SevenNet-0+D3(BJ) (machine-learned potential) gives rhombohedral Ba2BiTaO6 a formation energy of -2.67 eV/atom. GFN1-xTB (tight binding) predicts that wurtzite GaN in P63mc (-3% biaxial strain in the (11-20) plane) has a lowest optical phonon at the zone centre (negative if imaginary) of 92.92 cm⁻¹. optB88-vdW gives Mg3Au in P63/mmc (+0.8% biaxial strain in the (0001) plane) a volume of 20.8 Å³/atom. As measured, unstrained Mg3Au (P63/mmc) has a volume of 19.72 Å³/atom (diffraction). GW (G0W0@PBE) predicts that CuPt-ordered Ga2PAs ((0001) plane strained biaxially by +2%) has a theoretical band gap of 1.41 eV. In the lab, unstrained Ga2PAs (alloy, F-43m) shows a band gap of 2.0 eV (300 K). GGA-PBE predicts that tetragonal Ca2CdZnSe4 in No. 123 (remark: doubtful) has a density of states within about 0.2 eV of the Fermi level of 0.123 states/eV per atom. r2SCAN meta-GGA predicts that LaLuCO in R3m (remark: doubtful: it includes the strain energy of another functional's geometry) has a formation energy of -1.80 eV/atom. GGA-PBEsol predicts that SnSiO4 in C2 (at 2 GPa) has an electron effective mass of 0.57 m_e. PBE0 gives trigonal HgZnSe2 in No. 156 a theoretical band gap of 1.46 eV. GGA-PBE predicts that cubic PtCdPb in No. 215 has a volume of 24.4 Å³/atom. GFN1-xTB (tight binding) gives B2NP in R3m (remark: without LO-TO splitting) a highest zone-center phonon of 953 cm-1. BLYP gives orthorhombic PdCdGa4Bi4 in No. 21 (at 4.5 GPa) a volume of 26.7 Å³/atom. GGA-PBE gives Zr2N2O in P1 (-3% uniaxial strain along [001]) (remark: doubtful) an electron effective mass of 0.93 m_e.